Simulation summary

crystal	space group	case	functional	remark	result	lab value
t-zirconia	-	-	GW (G0W0 from LDA)	-	calculated VBM–CBM gap 5.69 eV	band gap = 5.8 eV (tetragonal)
LiAg2Ge	Fm-3m, No. 225	-	r2SCAN	-	electronic DOS in a window of about ±0.2 eV centered on the Fermi energy 0.236 states/eV per atom; average band velocity magnitude at E_F 10.88 10⁵ m/s	-
alpha-Si3N4	P31c	+3% biaxial strain in the (0001) plane	GFN1-xTB (tight binding)	-	elastic strain energy 21.91 meV per atom; mean in-plane normal stress in the tension-positive convention 10.11 GPa	-
ordered Zr0.5Ti0.5Sn	Pmn21, No. 31	biaxial ε_∥ = -1.5%, (010) plane	LDA	doubtful	electronic DOS in a window of about ±0.2 eV centered on the Fermi energy 0.363 states/eV per atom	-
rutile SnO2	P42/mnm	+0.8% biaxial strain in the (001) plane	PBE	-	average volume per atom 12.7 Å3/atom	unstrained SnO2 (P42/mnm): volume = 11.91 Å³/atom (diffraction)
FeCoSn2	P6/mmm, No. 191	biaxial ε_∥ = +2.4%, (0001) plane	PBE	-	electronic DOS in a window of about ±0.4 eV centered on the Fermi energy 0.857 states/eV per atom; spin polarization ratio near the Fermi energy -11.36 %; largest atomic spin magnetic moment 2.090 μB; elastic strain energy 15.36 meV per atom; mean in-plane normal stress in the tension-positive convention 5.555 GPa	-
Mg3O2Se	P-3m1, No. 164	at the lattice parameters of Mg3O2S	revTPSS	-	electronic DOS in a window of about ±0.2 eV centered on the Fermi energy 0.061 states/eV per atom	-
Cr3NiSb4	P-3m1, No. 164	-	LAK	-	net spin moment 1.30 Bohr magnetons per atom	-
Sn2Ge3SiN8	Cm, No. 8	-	PBE	-	calculated VBM–CBM gap 1.18 eV	-
HfMoS3Te	P3m1, No. 156	-	r2SCAN+rVV10	-	E_f -0.99 eV atom⁻¹	-
3R-gallium selenide	-	-	PBE+D3(BJ)	-	arithmetic mean of the Voigt and Reuss shear moduli 19.46 GPa; Hill Young's modulus E_H 48.26 GPa; single-crystal elastic constant C11 93.73 GPa; single-crystal elastic constant C12 23.71 GPa; single-crystal elastic constant C13 11.06 GPa	-
IrRhAl2	P4/mmm, No. 123	biaxial ε_∥ = +1%, (001) plane	LDA	-	average volume per atom 13.2 Å3/atom	-
HfZr2TiO8	C222	+3% biaxial strain in the (001) plane	LAK	doubtful	hole eff. mass (directional harmonic avg.) 3.203 mₑ	-
Fe3CoNi2	C2/m, No. 12	biaxial ε_∥ = +1%, (001) plane	SevenNet-0 (machine-learned potential)	-	average volume per atom 11.4 Å3/atom	-
ordered InP0.75As0.25	Amm2, No. 38	+1.5% shear deformation between [100] and [001]	PBE	-	elastic strain energy 0.742 meV per atom; τ_shear 0.582 GPa	-
SiC	R-3m	-	PBE	-	average volume per atom 11.1 Å3/atom	SiC (R3m): volume = 10.36 Å³/atom (diffraction)